Within AM05, vacancy-ordered double perovskite Cl6Rb2Te (-1.2% biaxial strain in the (001) plane) is found to have an average volume per atom of 31.8 Å^3/atom. In the lab, unstrained Cl6Rb2Te (Fm-3m) shows a volume of 29.77 Å³/atom (diffraction).

Hf3Se8Zr (#38) was studied in DFT (PBEsol), where its average volume per atom equals 23.0 Å^3/atom.

GeSi2 (#156) (-1% uniaxial strain along [0001]) was studied in Tersoff (force field), where its average volume per atom equals 20.7 Å^3/atom.

Within MACE-MPA-0 (machine-learned potential), CCr2MoN2 (#38) (at 4 GPa) is found to have an average volume per atom of 8.7 Å^3/atom.

Ag2AuLu4Pt (#166) was studied in vdW-DF-cx, where its average volume per atom equals 20.8 Å^3/atom.

Within DFT (PBEsol), TaNbN2 (P321) is found to have an average volume per atom of 11.2 Å^3/atom.

Within DFT (r2SCAN), Ru3IrO8 (Cmmm) (-2% biaxial strain in the (010) plane) is found to have an average volume per atom of 10.2 Å^3/atom.

HfO4Zr (#119) was studied in DFT (r2SCAN), where its average volume per atom equals 14.1 Å^3/atom.

LaMnPS (#129) was studied in MACE-MPA-0 (machine-learned potential) (remark: doubtful: it relaxed to a cell whose proportions differ from the given one's by over 8%), where its average volume per atom equals 18.5 Å^3/atom.

Within DFT (LDA), BiI2S2Sb (#31) is found to have an average volume per atom of 28.0 Å^3/atom.

HfS8Zr3 (#111) (at 1.5 GPa) was studied in GFN1-xTB (tight binding), where its average volume per atom equals 20.3 Å^3/atom.

AsBrNaY (#160) (at 6 GPa) was studied in DFT (PBE), where its average volume per atom equals 23.9 Å^3/atom.

Within PET-OMat-S (machine-learned potential), Cd3Mg3P4 (#111) is found to have an average volume per atom of 23.1 Å^3/atom.

AlN4Sc2Y (#119) (-1.5% biaxial strain in the (001) plane) was studied in DFT (PBEsol), where its average volume per atom equals 11.2 Å^3/atom.

C2GeMn6Zn (#123) was studied in DFT (PBEsol), where its average volume per atom equals 10.7 Å^3/atom.

Within optB88-vdW, MoSe4W (#164) is found to have an average volume per atom of 21.4 Å^3/atom.

Within rVV10, HfMoN2F2 (P-4m2) is found to have an average volume per atom of 11.3 Å^3/atom.

BaCu2La2O6 (#139) was studied in PBE+D3, where its average volume per atom equals 14.1 Å^3/atom.

Within MACE-MPA-0 (machine-learned potential), YAlO3 (R-3c) (+1% biaxial strain in the (0001) plane) is found to have an average volume per atom of 10.5 Å^3/atom. Experimentally, unstrained YAlO3 (P63/mmc) has a volume of 12.34 Å³/atom (diffraction).

Within DFT (r2SCAN), NTi is found to have an average volume per atom of 9.5 Å^3/atom. As measured, NTi (Fm-3m) has a volume of 9.51 Å³/atom (diffraction).

GeTa (#65) was studied in PW91, where its average volume per atom equals 19.7 Å^3/atom.

Within PET-OMat-S (machine-learned potential), FePtPd2Ni4 (Pmm2) (+0.5% biaxial strain in the (010) plane) is found to have an average volume per atom of 12.8 Å^3/atom.

willemite-II N4Si3 (at 15 GPa) was studied in GFN1-xTB (tight binding), where its average volume per atom equals 9.8 Å^3/atom. When N4Si3 (P63/m) at ambient pressure is measured, the volume is 10.39 Å³/atom (150 K, diffraction).

pyrochlore Lu2O7Ti2 (-3% biaxial strain in the (001) plane) was studied in MACE-MPA-0 (machine-learned potential), where its average volume per atom equals 11.0 Å^3/atom.

Within PBE+U, Eu2Ni3Al5 (Ibam) is found to have an average volume per atom of 18.0 Å^3/atom.

Within PET-OMat-S+D3(BJ) (machine-learned potential), PtS4Zr (#12) (+1.5% biaxial strain in the (100) plane) is found to have an average volume per atom of 20.5 Å^3/atom.

Cd2SnMgSe4 (Pmm2) was studied in DFT (PBE), where its average volume per atom equals 33.8 Å^3/atom.

Na3O3Sb (#217) (at 9 GPa) was studied in DFT (PBEsol), where its average volume per atom equals 13.1 Å^3/atom.

Within DFT (PBE), AlB2-type B2Y (#191) (+0.8% biaxial strain in the (0001) plane) is found to have an average volume per atom of 12.2 Å^3/atom. As measured, unstrained B2Y (P6/mmm) has a volume of 11.98 Å³/atom (diffraction).

KAu4In6 (P-6m2) was studied in DFT (PBEsol), where its average volume per atom equals 22.7 Å^3/atom. Measurements on it find a volume of 22.70 Å³/atom (293 K, diffraction).

CrO3Sb (#99) (at 6 GPa) was studied in SevenNet-0 (machine-learned potential), where its average volume per atom equals 11.7 Å^3/atom.

Within SevenNet-l3i5 (machine-learned potential), O6RbRu2Sc (#123) is found to have an average volume per atom of 12.0 Å^3/atom.